Calculations on Ag incorporated on the Au sublattice (Ag(Au)) in AuCu₅Zn₂ (space group Pbam) (on 1 of 4 sublattice sites) with r²SCAN+rVV10 yield a substitution energy of 0.54 eV.
Calculations on a neutral Cu interstitial in RbAuC2 (space group P4/mmm) (32-atom cell) with r²SCAN+D3(BJ) yield a calculated widest gap near the Fermi level of 1.665 eV and a calculated gap between filled and empty levels of 0.000 eV.
With N12, we obtain for the (110) surface plane of Sr₃MgIn₂ (space group P4/mmm) (t_film = 11.5 Å) a work function of 2.58 eV.
Calculations on a (001) film of Rh3Ni4 (about 12 Å thick ({100} on the underlying cubic axes)) with DFT (PBEsol) yield a work function of 5.28 eV.
Calculations on Mg incorporated on the Ti sublattice (Mg(Ti)) in Ti₂CrPt₂CuAl₂ (space group P4̄m2) (on 1 of 8 sublattice sites) with r²SCAN+SOC yield a density of states within about 0.4 eV of the Fermi level of 0.507 states/eV per atom.
Calculations on Re incorporated on the Mg sublattice (Re(Mg)) in dimagnesium tricarbide (space group Pnnm) (6.25% Re-doped) with DFT (r2SCAN) yield a net spin moment of the cell of 1 μB.
With DFT-LDA, we obtain for a neutral Sn interstitial (Snᵢ) in Sc₂SnN (space group P6₃/mmc) (32-atom supercell) a density of states within about 0.4 eV of the Fermi level of 0.394 states/eV per atom.
Calculations on the (010) surface plane of Cu₂CdGeS₃Te (space group Cm) (t_film = 11.9 Å) with DFT (r2SCAN) yield a surface energy of 0.50 J/m2.
With r²SCAN+SOC, we obtain for the (110) surface plane of protactinium(IV) oxide (space group Fm3̄m) (t_film = 3.8 Å) a density of states within about 0.2 eV of the Fermi level of 1.474 states/eV per atom.
Calculations on HgZn₂Te₃ (space group Cc) with hybrid DFT (HSE06) yield a volume of 30.9 Å³/atom.
With hybrid DFT (HSE06), we obtain for the (112̄0) surface plane of Hf₂CSb (space group R3̄m) (t_film = 5.1 Å) (remark: doubtful: it includes the strain energy of another functional's geometry) a surface energy of 1.92 J/m2.
With r²SCAN-L, we obtain for Au incorporated on the Al sublattice (Au(Al)) (next to 10 Al and 2 Mo) in MoAl₅ (space group C2/c) (on 1 of 30 sublattice sites) a density of states within about 0.4 eV of the Fermi level of 0.212 states/eV per atom.
With DFT (r2SCAN), we obtain for Ru incorporated on the Pt sublattice (Ru(Pt)) in A15 Nb₃Pt (space group Pm3̄n) (25% Ru-doped) a lattice constant a of 5.165 Å, a mean distance from the doped site to its 12 nearest neighbours of 2.858 Å and a change in volume per atom of -0.328 %.
With hybrid DFT (HSE06), we obtain for RbTlBr₃ (space group R3̄) a calculated widest gap near the Fermi level of 1.794 eV and a calculated gap between filled and empty levels of 1.793 eV.
Calculations on the (001) surface plane of TiWSi (space group Pnma) (t_film = 8.0 Å) with DFT (PBEsol) yield a surface energy of 2.71 J/m2.
With DFT (r2SCAN), we obtain for Sn incorporated on the In sublattice (Sn(In)) (site 1 of 2) in Pd₁₂CuIn₃ (space group P4/mmm) (on 1 of 6 sublattice sites) a substitution energy of -0.08 eV.
With DD-RSH-CAM, we obtain for ZnSiN2 (space group R3m) a calculated widest gap near the Fermi level of 2.677 eV and a calculated gap between filled and empty levels of 2.677 eV.
Calculations on a neutral Co-on-Al antisite in FeCo2Al4 (space group I4/mmm) (28-atom cell) with DFT (PBEsol) yield a density of states within about 0.4 eV of the Fermi level of 0.606 states/eV per atom, a spin polarisation near the Fermi level of -15.84 %, a net spin moment of the cell of 2.52 μB and a largest spin moment on one atom of 1.635 μB.
Experimentally, bulk Ca2Pb (Pnma) has a band gap of 0.46 eV (temperature dependence of resistivity). With DFT (r2SCAN), we obtain for the (100) surface plane of dicalcium plumbide (space group Pnma) (t_film = 11.0 Å) a calculated band gap of 0.67 eV.
Calculations on the (010) surface plane of Ir₂Rh₃ (space group P2₁/m) (t_film = 5.7 Å) with DFT (PBEsol) (remark: doubtful) yield a density of states within about 0.2 eV of the Fermi level of 1.467 states/eV per atom.
With DFT (PBEsol), we obtain for AgAu₃Al₂ (space group Amm2) (remark: doubtful: the cell and its end members may not have kept one structure) an energy of mixing from Au2Al and Ag2Al in the I4/mmm structure of -17.99 meV/atom.
With DFT (r2SCAN), we obtain for MgY₃Sc₃Se₈ (space group R3̄m) a density of states within about 0.4 eV of the Fermi level of 0.302 states/eV per atom.
Calculations on the (101̄0) surface plane of Ca₂VIr₃ (space group P6₃/mmc) (t_film = 4.7 Å) with DFT (r2SCAN) yield a mean distance to the nearest neighbour of 2.669 Å, a distance between the film's outermost nuclei of 3.774 Å and a shortest distance between two atoms of 2.479 Å.
Calculations on the (101̄1) surface plane of AgCu₈ (space group R3̄) (t_film = 3.8 Å) with hybrid DFT (HSE06) yield a calculated band gap of 0.00 eV.
Calculations on Pd substituting for Ru in B2 RuAl (space group Pm-3m) (1 in 16) with PET-OMat-S (machine-learned potential) yield a substitution energy of -1.04 eV.
Calculations on the (101̄0) surface plane of Sc₃Ru₃Ge₂Si (space group P6̄2m) (t_film = 6.0 Å) with DFT (PBEsol) yield a surface energy of 2.17 J/m2.
With DFT-LDA, we obtain for the (112̄0) surface plane of BaSrCu₂Si₂ (space group P3̄m1) (t_film = 4.1 Å) a density of states within about 0.2 eV of the Fermi level of 0.907 states/eV per atom.
With DFT (r2SCAN), we obtain for Ru substituting for V in NbVO5 (space group Pnma) (1 in 4) a net spin moment of the cell of 1 μB and a largest spin moment on one atom of 0.456 μB.
With DFT (r2SCAN), we obtain for a neutral Sn-on-Te antisite (next to 2 Pb and 4 Sn) in SrPb2SnTe4 (space group P4/mmm) (32-atom cell) a mean outward shift of the defect site's first shell of neighbours of -0.090 Å and a largest shift of a host atom of 0.135 Å.
Calculations on the (10-10) surface of Zn3SeTe2 (space group P63mc) (10.9 Å film) with PET-OMat-S (machine-learned potential) yield a surface energy of 0.19 J/m2.
With mBEEF, we obtain for Bi incorporated on the Sc sublattice (Bi(Sc)) in Sc₂AsSe (space group P6₃/mmc) (25% Bi-doped) a density of states within about 0.4 eV of the Fermi level of 0.444 states/eV per atom.
With hybrid DFT (HSE06), we obtain for the (11-20) surface of Ga2Al2BAs5 (space group R3m) (3.9 Å film) a calculated smallest direct gap of 2.413 eV.